Calculated properties

## HfSiGe2 (P3m1)
PET-OMat-S (machine-learned potential) results
remark: without LO-TO splitting
highest optical phonon frequency at Γ: 323 1/cm

## Pt7PdGeSi7 (Pm)
PBEsol results
a: 5.601 Å
lattice constant b: 3.593 Å
cell length c: 11.94 Å
volumetric mass density: 12.04 g/cm³
mean NN distance: 2.427 Å
∠(a, c) of the conventional cell: 90.02 deg

## Hg5STe4 (I4/mmm)
PBE results
density of states within about 0.2 eV of the Fermi energy: 0.593 states/eV per atom

## LaYGa2O6 (P4/mmm)
HSE06@PBE results
remark: doubtful: the pseudopotential, basis or grid may have caused an error
calculated bandgap: 4.81 eV

## Cr3Si-type Nb3Rh
PBEsol results
density of states within about 0.2 eV of the Fermi energy: 0.765 states/eV per atom

## GaAlO3 (R3c), biaxially strained by -2% in the (0001) plane
HSE06@PBE results
calculated Eg (direct): 5.655 eV
expt.: GaAlO3 (alloy, R-3c): band gap = 6.45 eV (film, XPS energy-loss onset)

## InSe, sheet, +4.8% biaxial strain in its plane
vdW-DF-C09 results
remark: doubtful
hole eff. mass (directional harmonic avg.): 1.991 m₀

## GeSiO4 (Ima2), lattice parameters set to SnSiO4 values
PBEsol results
mean NN distance: 1.705 Å
average distance from the Ge site to its 4 nearest neighbors: 1.782 Å

## NaBr2F (P4/mmm)
LDA results
ΔEf: -1.46 eV per atom

## MnCo4Ni3 (P-4m2), -3% biaxial strain in the (100) plane
PBEsol results
density of states within about 0.2 eV of the Fermi energy: 0.988 states/eV per atom
spin polarisation of the electronic states near the Fermi level: -17.90 %
maximum spin magnetic moment on a single atom: 2.859 μB
energy relative to the unstrained structure: 18.41 meV per atom
⟨σ∥⟩ (tension positive): -9.943 GPa

## Hf2TiSiO8 (I-4m2), +3.6% shear strain between [110] and [001]
PBE results
me*: 1.72 m₀

## HfTaGeO6 (Imm2)
r²SCAN results
ΔEf: -2.64 eV per atom

## HfTi2Ta3N6 (Pmm2)
PBE results
calculated bandgap: 0.00 eV

## SnTiTe4 (P-3m1)
LDA results
cell volume per atom: 27.2 Å^3/atom

## MoSSe (P-3m1), ε_biax = -4.5% in the (0001) plane, all other strains zero
PBE+D3(BJ) results
calculated Eg (direct): 1.479 eV

## fcc Ru
r²SCAN results
cell volume per atom: 13.6 Å^3/atom
expt.: Ru (P63/mmc): volume = 13.55 Å³/atom (diffraction)

## Fe6CoNi (P4/mmm), on the lattice of Fe6PtNi
LDA results
density of states within about 0.2 eV of the Fermi energy: 0.885 states/eV per atom
spin polarisation of the electronic states near the Fermi level: -51.81 %
maximum spin magnetic moment on a single atom: 2.639 μB

## SnBiSbTe4, freestanding sheet, uniaxial strain εyy = +3%, y in-plane and ⊥ shortest lattice vector
HSE06@PBE results
CBM depth below vacuum: 4.43 eV

## ZrO2 (Pca21), under 7.5 GPa pressure
r²SCAN results
cell volume per atom: 11.0 Å^3/atom
expt.: ZrO2 (Pca21) at ambient pressure: volume = 11.28 Å³/atom (diffraction)

## ZrSi2 (Cmcm), -1% biaxial strain in the (001) plane
r²SCAN results
density of states within about 0.2 eV of the Fermi energy: 0.184 states/eV per atom

## ThMn2 (P63/mmc), AFM stacking of FM (11-20) layers
AM05 results
net magnetization: 0.06 μB per atom

## LaCr2BO6 (R32), shear strain of +0.75% between the [1-100] and [0001] directions
MACE-MPA-0 (machine-learned potential) results
energy relative to the unstrained structure: 0.063 meV per atom
σ_shear: 0.242 GPa

## TaN (P-62m), biaxially strained by -1.5% in the (0001) plane
PET-OMAD-S (machine-learned potential) results
cell volume per atom: 11.0 Å^3/atom
expt.: unstrained TaN (P-62m): volume = 11.34 Å³/atom (diffraction)

## LiBeP (P4/nmm)
PBE results
cell volume per atom: 13.0 Å^3/atom
expt.: volume = 13.15 Å³/atom (diffraction)

## CoC2N2S2, freestanding sheet
PBE results
IP: 4.82 eV

## Sn2CSe6 (C222), under 4.5 GPa pressure
PBEsol results
first-shell Se bond distance (max.): 2.528 Å
dilatation ΔV/V: -12.38 %

## Ge2SbGaTe5 (P3m1), biaxially strained by +0.5% in the (0001) plane
r²SCAN results
density of states within about 0.2 eV of the Fermi energy: 0.228 states/eV per atom

## W3MoN4 (P3m1)
PET-OMat-S (machine-learned potential) results
ΔEf: -0.19 eV per atom

## NbHf3O8 (P2/m)
r²SCAN results
remark: doubtful
density of states within about 0.4 eV of the Fermi energy: 0.234 states/eV per atom

## TaNbN2 (Pmm2)
r²SCAN results
remark: doubtful: it includes the strain energy of another functional's geometry
ΔEf: -1.30 eV per atom

## CaFCl (P4/nmm), ε_biax = +1.5% in the (001) plane, all other strains zero
LDA results
remark: doubtful
hole eff. mass (directional harmonic avg.): 1.375 m₀

## FeCoMnNi (Pmmm), ε_[100] = -1%, uniaxial
PBEsol results
cell volume per atom: 10.3 Å^3/atom